Calculated properties

Ca₃PbN [Pm3̄m, #221]
functional: DFT-PBEsol
room-temperature resistivity: 58.5 μΩ-cm
measured: resistivity 500 μΩ cm (polycrystal, 295 K, four-probe)

NaCu₃Te₂ [C2/m, #12]
functional: DFT-r2SCAN
volume: 21.7 Å^3/atom

w-BN [P63mc]
functional: r²SCAN+D4
volume: 5.9 Å^3/atom
measured: BN (F-43m): volume 5.91 Å³/atom (diffraction)

Li₂PdIn [F4̄3m, #216]
functional: phonons alone in PBEsol, at 300 K
electron λ_mfp(300 K): 11.5 nm

MoIn₄S₂ [P3m1, #156]
functional: r²SCAN+rVV10
max. eigenvalue of the ω_p tensor: 6.68 eV
difference between the maximum and minimum plasma frequencies: 4.85 eV

Sc₂PbC MAX phase
functional: isotropic Eliashberg theory in PBEsol
superconducting transition temperature from isotropic Eliashberg theory: 0.0 K

CsV₃O₆(TeO₃)₂ [P6₃, #173]
functional: DFT-r2SCAN
E_form: -2.04 eV per atom

Mo₂B [Cmcm, #63]
functional: DFT (LDA)
reflectivity at 58.4 nm (TDDFT): 39.9 %
reflectivity at 30.4 nm (TDDFT): 3.62 %
TDDFT absorption depth at 58.4 nm: 5.7 nm
TDDFT absorption depth at 30.4 nm: 6.4 nm